First-principles data

Task: estimate the GGA-PBEsol result for TaWIr6 (P-6m2).
Answer: V/N 14.5 Å³/atom

Q: What does PET-OMAD-S (machine-learned potential) give for Sc2Ti3N4 (P-3m1)?
A: The V/N is 11.0 Å³/atom.

When unstrained Si (Fd-3m) is measured, the volume is 20.02 Å³/atom (diffraction).
Task: estimate the CHGNet 0.3.0 (machine-learned potential) result for bct silicon (I4/mmm) (+0.75% axial strain in the [001] direction).
Answer: V/N 21.6 Å³/atom

Task: estimate the GGA-PBEsol result for ordered Sn0.5Ge0.2Si0.3 (R3m) (at 2 gigapascals).
Answer: V/N 26.6 Å³/atom

Q: What does SevenNet-0 (machine-learned potential) give for NiIn6 (P4/mmm)?
A: The V/N is 24.1 Å³/atom.

Task: estimate the r²SCAN result for Cs2TlInBr4 (P2/m).
Answer: V/N 42.5 Å³/atom

Task: estimate the GGA-PBEsol result for Mg2Si2PSbAs2 (C2) (-3% biaxial strain in the (001) plane).
Answer: V/N 23.2 Å³/atom

Task: estimate the GGA-PBEsol result for Ba2C3 (Pnnm).
Answer: V/N 22.5 Å³/atom